Simulation summary

compound & space group & system & theory & remark & result & measured \\
\hline
Sc3Sn2N4 & R-3m & - & PBEsol & - & average DOS within approximately ±0.2 eV of the Fermi level 0.291 states/eV per atom & - \\
C$_{2}$H$_{7}$NS & No. 9 & at 4.5 GPa & rVV10 & - & directional harmonic mean hole mass ⟨1/m$_{h}$*⟩⁻¹ 1.368 m0 & - \\
Lu$_{4}$Te$_{3}$S$_{4}$ & No. 12 & - & PBEsol & - & V/N 25 Å^3/atom & - \\
KTe$_{3}$ & No. 12 & - & r2SCAN & doubtful: it includes the strain energy of another functional's geometry & ΔH$_{f}$ -0.5 eV per atom & - \\
BeSn$_{2}$ZnTe$_{4}$ & No. 12 & -3% biaxial strain in the (001) plane & MS0 & - & average DOS within approximately ±0.2 eV of the Fermi level 0.288 states/eV per atom & - \\
C$_{22}$H$_{8}$NiO$_{6}$S$_{12}$ & No. 14 & at 1.5 GPa & LDA & doubtful: the cell isn't fully relaxed & V/N 12 Å^3/atom & C22H8NiO6S12 (P21/c) at ambient pressure: volume 14.38 Å³/atom (290 K, diffraction) \\
SrCdYTaO$_{6}$ & No. 216 & - & SCAN+rVV10 & - & conduction-band effective mass 0.82 m0 & - \\
SrNb$_{2}$O$_{6}$ & No. 162 & -0.8% biaxial strain in the (0001) plane & PBEsol & - & V/N 14 Å^3/atom & unstrained SrNb2O6 (P21/c): volume 13.18 Å³/atom (diffraction) \\
Hf$_{2}$Ir$_{2}$Co$_{2}$InSi & No. 115 & - & PET-OMat-S (machine-learned potential) & - & ΔH$_{f}$ -0.5 eV per atom & - \\
LiHg$_{2}$GaTe$_{4}$ & No. 121 & - & PBEsol+D3(BJ) & doubtful: it includes the strain energy of another functional's geometry & ΔH$_{f}$ -0.3 eV per atom & - \\
C$_{8}$H$_{12}$P$_{4}$ & No. 2 & - & rVV10 & - & maximum first-shell bond length around carbon 1.563 Å & - \\
Zr$_{4}$CrCN$_{4}$ & No. 107 & - & PBEsol+DMFT & - & largest long-lived d-shell local moment in the paramagnetic state 3.204 μ_B; largest instantaneous d-shell magnetic moment 3.431 μ_B & - \\
spinel NiIn$_{2}$O$_{4}$ & - & spins alternating (001) planes & r2SCAN & doubtful: the gap is so narrow that the bands may be crossed or inverted & calculated smallest valence-to-conduction band gap at the same k-point 0.263 eV & - \\
VMo$_{2}$ & No. 11 & - & WC & - & V/N 15 Å^3/atom & - \\
Y$_{4}$Pt$_{3}$Ga & No. 25 & +1% biaxial strain in the (001) plane & HSE06 & - & V/N 23 Å^3/atom & - \\
Co$_{3}$AuAl$_{4}$ & No. 156 & - & rVV10 & - & net magnetic moment μ 0.4 μB per atom & - \\
β-cristobalite SiO$_{2}$ & No. 227 & +3% uniaxial strain along [111] & r2SCAN & - & V/N 17 Å^3/atom & unstrained SiO2 (Fd-3m): volume 15.04 Å³/atom (diffraction) \\
Y$_{2}$TeS & No. 166 & - & vdW-DF3-opt1 & - & ΔH$_{f}$ -1.9 eV per atom & - \\
Hf4TiS5Se5 & P3m1 & +1% biaxial strain in the (0001) plane & rVV10 & doubtful: the gap is so narrow that the bands may be crossed or inverted & calculated smallest valence-to-conduction band gap at the same k-point 0.077 eV & - \\
LiO & Cmce & - & TASK & - & directional harmonic mean hole mass ⟨1/m$_{h}$*⟩⁻¹ 1.984 m0 & - \\
AuAg2Bi4 & C2/m & - & r2SCAN & - & average DOS within approximately ±0.2 eV of the Fermi level 0.397 states/eV per atom; Hill-averaged shear modulus G$_{H}$ 10.01 GPa; polycrystalline Young's modulus (Hill) 28.45 GPa; polycrystalline Poisson's ratio ν (Hill average) 0.421; v$_{L}$ (polycrystal) 2.563 km s⁻¹; transverse sound velocity v$_{t}$ of the polycrystalline aggregate 0.947 km s⁻¹ & - \\
PdPt2Sb2 & R-3m & +2% uniaxial strain along [11-20] & r2SCAN & - & average DOS within approximately ±0.2 eV of the Fermi level 0.356 states/eV per atom; energy difference ΔE with respect to the unstrained lattice 1.484 meV atom⁻¹; tension-positive uniaxial stress 1.201 GPa & - \\
Zn$_{8}$SeS$_{3}$Te$_{4}$ & No. 5 & - & Stillinger-Weber (force field) & - & V/N 25 Å^3/atom & - \\
Ti$_{3}$MoRu$_{3}$Co & No. 99 & - & LDA & doubtful; without LO-TO splitting & ω$_{max}$(Γ) 356 cm⁻¹ & - \\
HfPt2Se3Te3 & P3m1 & - & rev-vdW-DF2 & doubtful: it includes the strain energy of another functional's geometry & ΔH$_{f}$ -0.5 eV per atom & - \\
TaZn & P4/nmm & - & PBEsol & without LO-TO splitting & ω$_{max}$(Γ) 189 cm⁻¹ & - \\
WCl3Br & C2/m & at 1.5 GPa & PBE0 & - & calculated smallest valence-to-conduction band gap at the same k-point 1.944 eV & - \\
Hf2PtSi2 & C2/m & - & HSE06 & - & calculated E$_{gap}$ 0.0 eV & - \\
CdGa$_{7}$ & No. 225 & - & MACE-MPA-0 (machine-learned potential) & - & K$_{0}$ 45 GPa & - \\
Mg$_{4}$ZnSeTe$_{4}$ & No. 8 & - & PBEsol & - & calculated E$_{gap}$ 1.9 eV & - \\
Ta$_{2}$PtAl$_{3}$ & No. 166 & - & EAM (force field) & doubtful: it relaxed to a cell whose proportions differ from the given one's by over 8% & V/N 17 Å^3/atom & - \\
ZnSiO$_{3}$ & No. 62 & on the lattice of ZnGeO3 & HSE06 & - & calculated E$_{gap}$ 4.4 eV & - \\